Computed values

With MS-B86bl, we obtain for AuSrO2 in C2/m (uniaxial strain ε = -1.5% along [010]) a calculated smallest direct gap of 1.959 eV.
With DD-r2SCANH, we obtain for Mg2BaSi2O7 in C2/c (uniaxial strain ε = -2% along [100]) a calculated smallest direct gap of 8.748 eV.
Calculations on Zr2HfS6 in P-31m (in the unit cell of HfTi2S6) with HSE06+D3(BJ) yield a calculated smallest direct gap of 2.086 eV.
With HISS, we obtain for bcc Ar in Im-3m (at 2 GPa) a calculated smallest direct gap of 11.50 eV. Measurements on Ar (solid, Fm-3m) at ambient pressure find a band gap of 14.17 eV (exciton absorption spectrum).
Calculations on KAlO2 in Pbca (+1.6% biaxial strain in the (001) plane) with DD-r2SCANH yield a calculated smallest direct gap of 8.050 eV.
Calculations on Ga2Y2Sc3N7 in R3m with TASK yield a calculated smallest direct gap of 1.911 eV.
Calculations on delafossite ScCuO2 in R-3m with B1WC yield a calculated smallest direct gap of 3.665 eV. Experiment gives it an optical gap of 3.88 eV (3-layer polytype, powder, UV-vis absorption spectra).
Calculations on CrW2Se4Te2 in P3m1 (external pressure of 2 GPa) with HSE yield a calculated smallest direct gap of 1.250 eV.